Formula & Space group & System & measured & Functional & Cell volume per atom [A^3/atom] \\
\hline
InAl2NAs2 & P3m1 & - & - & DFT (r2SCAN) & 20 \\
Sc$_3$SiS$_2$ & No. 71 & - & - & DFT (PBEsol) & 18 \\
BaEuZn4Si3Ge & Amm2 & 1 + 1 superlattice & - & DFT (PBEsol) & 19 \\
Bi$_2$Ag$_2$Sr$_2$Se$_3$S$_3$ & No. 6 & 1:1 superlattice & - & DFT (PBEsol) & 25 \\
CuNiLaSi$_2$ & No. 129 & - & - & DFT (PBEsol) & 16 \\
rock-salt CaO & Fm-3m & - & volume 13.95 Å³/atom (298 K, diffraction) & PBEsol+D3(BJ) & 13 \\
Mn2Co4AlGe & P4/mmm & 1 + 1 superlattice & - & WC & 11 \\
AlAg & No. 11 & - & AlAg (R-3m): volume 17.18 Å³/atom (diffraction) & hybrid DFT (HSE06) & 17 \\